DFT results

ordered In0.5Al1.5O3 (space group R3)
functional: SevenNet-l3i5+D3(BJ) (machine-learned potential)
volume: 9.6 Å³/atom

Sn2GeMgO4, free-standing 2D crystal
functional: PBEsol
remark: doubtful
ionization energy: 4.64 eV

CaBi2 (space group Cmcm)
functional: PBE
volume: 31.6 Å³/atom
expt.: volume 30.82 Å³/atom (diffraction)

Hf2Nb3 (space group Fmmm)
functional: PBEsol
volume: 19.1 Å³/atom